DFT results

Calculations on hexagonal GaP (+1.2% uniaxial strain along [11-20]) with PBE yield an energy difference ΔE with respect to the unstrained lattice of 1.217 meV atom⁻¹ and a σ_uniaxial (tensile > 0) of 1.553 GPa.

Calculations on BaSb2O6 (No. 162) (+0.8% biaxial strain in the (0001) plane) with SevenNet-0 (machine-learned potential) yield an energy difference ΔE with respect to the unstrained lattice of 1.458 meV atom⁻¹ and an avg. in-plane stress (+ = tension) of 1.775 GPa.

With PET-MAD-S 1.6 (machine-learned potential), we obtain for MoNb (No. 74) a softest optical mode frequency at q = 0 (negative if unstable) of 159.1 cm⁻¹.

With PBE0@PBE, we obtain for Pd3P2S8 (No. 164) (-0.5% biaxial strain in the (0001) plane) a calculated direct gap Eg,dir of 3.452 eV.

With LDA, we obtain for Mg7La (P4/mmm) (+1% biaxial strain in the (001) plane) (remark: doubtful: it includes the strain energy of another functional's geometry) an energy difference ΔE with respect to the unstrained lattice of 2.755 meV atom⁻¹.

With r²SCAN, we obtain for Mn (Fm-3m) a B0 of 309 GPa. When Mn (I-43m) is measured, the bulk modulus is 118 GPa (293 K).

Calculations on MoTaN (No. 129) with MACE-MPA-0 (machine-learned potential) yield a mean atomic volume of 12 Å3/atom. As measured, it has a volume of 12.34 Å³/atom (diffraction).

With MACE-MPA-0 (machine-learned potential), we obtain for KYSn2O6 (I-42m) a formation energy per atom of -2.2 eV/atom.

With PBEsol, we obtain for CdZnO2 (P3m1) (-1.5% biaxial strain in the (0001) plane) a cell length a of 3.332 angstrom, a c-axis length of 17.14 angstrom, a calculated density of 6.344 g cm⁻³, a mean nearest-neighbour (NN) spacing of 2.026 angstrom, a distance from zinc to the closest atom in its first coordination shell of 1.932 angstrom and a first-shell Zn bond distance (max.) of 2.019 angstrom.

With PBE+U, we obtain for Fe3K2Ge5O14 (No. 2) a maximum site-projected spin moment of 3.740 μB.

Calculations on ordered BaHf0.5Zr0.5Te3 (No. 164) (at 2 GPa) with PET-OMat-S (machine-learned potential) yield a mean atomic volume of 33 Å3/atom.

With vdW-DF-C09, we obtain for Zn2CdO3 (No. 156) a mean atomic volume of 13 Å3/atom.

With PBE, we obtain for Ni3Pt3FeMn (No. 115) a formation energy per atom of -0.2 eV/atom.

Calculations on Na4AgCl5 (No. 71) with CHGNet 0.3.0 (machine-learned potential) yield a mean atomic volume of 23 Å3/atom.

With PBEsol, we obtain for VTi3O6 (No. 6) (-1% uniaxial strain along [010]) a first-shell O bond distance (max.) of 2.148 angstrom and an average transverse strain of 0.252 %.

With PBE, we obtain for Co3RuSi4 (No. 146) (+5.4% shear strain between [1-100] and [0001]) an electronic DOS in a window of about ±0.2 eV centered on the Fermi energy of 0.537 states/eV per atom, an electron spin polarization in an energy window around EF of -44.42 % and a maximum site-projected spin moment of 0.270 μB.

With rVV10, we obtain for WPtSe4 (P2/m) a calculated density of 8.511 g cm⁻³, a mean nearest-neighbour (NN) spacing of 2.572 angstrom, a cell length a of 5.651 angstrom, a b of 3.615 angstrom, a c-axis length of 6.639 angstrom and a conventional unit-cell parameter β of 91.74 degrees.

Calculations on LuGdO3 (No. 156) with PBE yield a B0 of 142 GPa.

Calculations on AuAlS2 (P4/mmm) (+0.5% biaxial strain in the (010) plane) with rev-vdW-DF2 yield a c-axis length of 5.142 angstrom, a calculated density of 6.802 g cm⁻³, a mean nearest-neighbour (NN) spacing of 2.571 angstrom, a distance from gold to the closest atom in its first coordination shell of 2.571 angstrom, a first-shell Au bond distance (max.) of 2.615 angstrom and a (010) out-of-plane strain of -0.502 %.

Calculations on Cu5Ge2 (R-3m) with PET-MAD-S 1.6 (machine-learned potential) yield a mean atomic volume of 13 Å3/atom.

With PBE, we obtain for NbRuN (No. 156) an electronic DOS in a window of about ±0.2 eV centered on the Fermi energy of 0.709 states/eV per atom and a ⟨vF⟩ of 4.086 10⁵ m/s.

Calculations on Ga3BAs4 (No. 160) with PBEsol yield a mean atomic volume of 20 Å3/atom.

With PBE, we obtain for ScOH (No. 70) (on the lattice of InOH) a Hill shear modulus of 47.87 GPa and a Hill Young's modulus EH of 118.6 GPa.

Calculations on B2AlP2As (No. 156) (+1.2% uniaxial strain along [0001]) with PBE yield a cell length a of 3.478 angstrom, a c-axis length of 8.879 angstrom, a calculated density of 3.311 g cm⁻³, a mean nearest-neighbour (NN) spacing of 2.055 angstrom, a distance from phosphorus to the closest atom in its first coordination shell of 1.974 angstrom and a first-shell P bond distance (max.) of 2.104 angstrom.

Calculations on ZrTe (No. 187) (+0.75% biaxial strain in the (0001) plane) with revPBE (remark: doubtful) yield an electronic DOS in a window of about ±0.2 eV centered on the Fermi energy of 0.172 states/eV per atom.

With LDA, we obtain for MoSnS2Se2 (No. 156) (-0.8% biaxial strain in the (0001) plane) an electronic DOS in a window of about ±0.2 eV centered on the Fermi energy of 0.281 states/eV per atom, an energy difference ΔE with respect to the unstrained lattice of 0.940 meV atom⁻¹ and an avg. in-plane stress (+ = tension) of -0.967 GPa.

Calculations on Al4NiPt3 (No. 146) (+1% biaxial strain in the (0001) plane, other dimensions held) with EAM (force field) (remark: without LO-TO splitting) yield a maximum zone-center phonon frequency (no LO-TO splitting) of 310 cm⁻¹.

Calculations on ZrSiO4 (No. 65) with PBEsol (remark: without LO-TO splitting) yield a maximum zone-center phonon frequency (no LO-TO splitting) of 834 cm⁻¹. Measurements on ZrSiO4 (zircon, tetragonal, I41/amd) find a highest zone-centre phonon of 1008 cm⁻¹ (Raman spectroscopy).

Calculations on Ti6InPb (P-6m2) (-1% biaxial strain in the (11-20) plane) with LDA yield a (11-20) out-of-plane strain of 1.241 %.

With PBEsol, we obtain for hexagonal close-packed Zn (+0.75% biaxial strain in the (11-20) plane) an electronic DOS in a window of about ±0.2 eV centered on the Fermi energy of 0.185 states/eV per atom, a ⟨vF⟩ of 14.31 10⁵ m/s, an energy difference ΔE with respect to the unstrained lattice of 0.585 meV atom⁻¹ and an avg. in-plane stress (+ = tension) of 1.503 GPa.

With PBE, we obtain for Ag3PS3 (No. 161) an orientationally averaged effective hole mass (harmonic average) of 0.670 m_0.

With PET-OMat-S (machine-learned potential), we obtain for ordered Ta0.2Nb0.8P (No. 38) a B0 of 188 GPa.